Calculated properties

- Rb$_2$Zr$_2$O$_5$ (P4/mmm): PBE volume 17.1 Å³/atom
- molybdenum(IV) oxide, nanosheet: HSE06 electron affinity 5.75 eV
- Sn2GeC2 (Imm2): r2SCAN formation energy 0.74 eV/atom
- CoNiCu$_2$ (Imm2), [001] axis strained uniaxially by -1.5%: SevenNet-0 (machine-learned potential) volume 11.2 Å³/atom
- V$_2$GeO$_4$F$_2$ (Pnma): r2SCAN+rVV10 (remark: doubtful: it includes the strain energy of another functional's geometry) formation energy -2.61 eV/atom
- Fe$_3$Co$_2$Pd$_5$ (C2/m), (100)-plane biaxial strain: +1.6%: EAM (force field) energy relative to the unstrained cell 6.238 meV/atom, mean in-plane stress, positive in tension 4.651 GPa
- ScPb2TaO6 (Pmm2): PBEsol calculated band gap 2.39 eV
- Sc$_2$Sb$_2$SeTe$_5$ (Pm): PET-MAD-S 1.6 (machine-learned potential) bulk modulus 28 GPa
- Sn$_4$Hg$_2$Se$_3$Te$_3$ (P2/m), under an applied pressure of 4 GPa: r2SCAN lattice constant a 7.271 Å, lattice constant b 4.227 Å, lattice constant c 10.46 Å, density 7.731 g/cm³, mean distance to the nearest neighbour 2.855 Å, mean distance from the Hg site to its 6 nearest neighbours 3.014 Å
- HfZr (P$\bar{6}$m2), under an applied pressure of 3 GPa: PBE (remark: without LO-TO splitting) highest zone-center phonon 138 cm-1
- In$_2$SbAs (P$\bar{4}$m2): PBE (remark: without LO-TO splitting) highest zone-center phonon 186 cm-1
- Ta$_3$WC$_2$N$_2$ (Cm), (100)-plane biaxial strain: -1.2%: PBE longest distance from C to its first shell of neighbours 2.253 Å, strain normal to the (100) plane 0.406 %
- Pb3WO5BrCl (Cmcm), -3% biaxial strain in the (010) plane: PET-OMat-S (machine-learned potential) volume 19.6 Å³/atom
- Pd2GeSi (P21/m): PET-OMat-S (machine-learned potential) volume 15.9 Å³/atom
- SrAl$_2$SnO$_6$ (R32): TPSS electron effective mass 0.25 m_e
- CaIn$_2$Si$_2$ (P4mm), (001)-plane biaxial strain: +1%: PBEsol volume 27.4 Å³/atom
- BaPbSn$_2$O$_6$ (P4/mmm): revTPSS (remark: doubtful) hole mass (harmonic mean over directions) 1.421 m_e
- GaAl$_3$O$_6$ (R$\bar{3}$): PBE0@PBE calculated smallest direct gap 7.089 eV [measured: GaAl3O6 (alloy, R-3c): band gap = 7.88 eV (film, XPS energy-loss onset)]
- rutile HfO2 (P42/mnm): PBE calculated smallest direct gap 3.982 eV [measured: HfO2 (monoclinic, P21/c): smallest direct gap = 5.61 eV (powder, 300 K, diffuse reflectance)]
- silver monoiodide (Pm$\bar{3}$m): PBE (remark: doubtful: the cell is unstable against strain in DFT) elastic constant C11 69.14 GPa, elastic constant C12 14.74 GPa, elastic constant C44 -18.90 GPa
- trilithium bismuthide (P6$_3$/mmc): HSE06@PBE calculated smallest direct gap 1.521 eV
- AlCu (P-6m2): LDA density of states within about 0.2 eV of the Fermi level 0.235 states/eV per atom
- MoRh (R$\bar{3}$m): PBEsol lattice constant a 2.721 Å, lattice constant c 13.43 Å, density 11.50 g/cm³, mean distance to the nearest neighbour 2.721 Å, shortest distance from Rh to its first shell of neighbours 2.721 Å, longest distance from Rh to its first shell of neighbours 2.734 Å
- Al2Se2Te (R-3m): PBE+D3 lowest optical phonon at the zone centre (negative if imaginary) -40.96 cm⁻¹